DFT results

[PET-OMat-S (machine-learned potential)] 3R-copper scandium oxide: volume per atom = 13 Å³ per atom [measured: volume 12.75 Å³/atom (diffraction)]
[GFN1-xTB (tight binding)] ordered Ge0.5Si0.5C (R3m), at 3 gigapascals: volume per atom = 12 Å³ per atom
[PET-OMAD-S (machine-learned potential)] ScInAlN3 (P3m1), -3% uniaxial strain along [1-100]: volume per atom = 10 Å³ per atom
[rev-vdW-DF2] HfSiP2I2 (Pm), at 0.5 gigapascals: volume per atom = 27 Å³ per atom